Simulation summary

With MACE-MPA-0 (machine-learned potential), we obtain for Sn2HgMgAs4 (No. 82) (remark: without LO-TO splitting) a highest-frequency Γ mode without LO–TO splitting of 275 cm-1.

With HSEsol, we obtain for MoNbC2 (No. 187) (remark: without LO-TO splitting) a highest-frequency Γ mode without LO–TO splitting of 748 cm-1.

With rVV10, we obtain for C28H14Cl2N4 (No. 2) (remark: without LO-TO splitting) a highest-frequency Γ mode without LO–TO splitting of 3124 cm-1.

Calculations on cubic perovskite TiBaO3 (strained +4.5% in shear between [001] and [110]) with GGA-PBEsol (remark: without LO-TO splitting) yield a highest-frequency Γ mode without LO–TO splitting of 486 cm-1. In the lab, unstrained TiBaO3 (P4mm) shows a highest zone-centre phonon of 519 cm⁻¹ (polycrystal, Raman).

With HSE06+D3(BJ), we obtain for C2N4O4S3 (No. 15) (pressure: 4.5 GPa) (remark: without LO-TO splitting) a highest-frequency Γ mode without LO–TO splitting of 1650 cm-1.

With EAM (force field), we obtain for Cu5Co2 (No. 166) (remark: without LO-TO splitting) a highest-frequency Γ mode without LO–TO splitting of 294 cm-1.

Calculations on Cu4NiCo2 (No. 1) with EAM (force field) (remark: without LO-TO splitting) yield a highest-frequency Γ mode without LO–TO splitting of 275 cm-1.

With MACE-MPA-0 (machine-learned potential), we obtain for CoAu2Sn4 (C2/m) (remark: without LO-TO splitting) a highest-frequency Γ mode without LO–TO splitting of 191 cm-1.

Calculations on Hf6VCrMn8 (I4/mmm) with PET-OMat-S (machine-learned potential) (remark: without LO-TO splitting) yield a highest-frequency Γ mode without LO–TO splitting of 262 cm-1.

With PET-MAD-S 1.6 (machine-learned potential), we obtain for ZnHg3Te4 (No. 38) (remark: without LO-TO splitting) a highest-frequency Γ mode without LO–TO splitting of 163 cm-1.

With PET-OMat-S (machine-learned potential), we obtain for Ni2Cu4Al (R3m) (remark: without LO-TO splitting) a highest-frequency Γ mode without LO–TO splitting of 346 cm-1.

Calculations on K2S3 (No. 36) with GGA-PBEsol (remark: without LO-TO splitting) yield a highest-frequency Γ mode without LO–TO splitting of 449 cm-1.

Calculations on NbVCrN3 (No. 107) with GGA-PBEsol (remark: doubtful; without LO-TO splitting) yield a highest-frequency Γ mode without LO–TO splitting of 669 cm-1.

With CHGNet 0.3.0 (machine-learned potential), we obtain for VCuLiF6 (No. 149) (remark: without LO-TO splitting) a highest-frequency Γ mode without LO–TO splitting of 400 cm-1.

Calculations on MoPtS4 (No. 12) with rev-vdW-DF2 (remark: without LO-TO splitting) yield a highest-frequency Γ mode without LO–TO splitting of 354 cm-1.

With HSE06+D3(BJ), we obtain for C5H5BrNO4Re (No. 2) (pressure: 3 GPa) (remark: without LO-TO splitting) a highest-frequency Γ mode without LO–TO splitting of 3411 cm-1.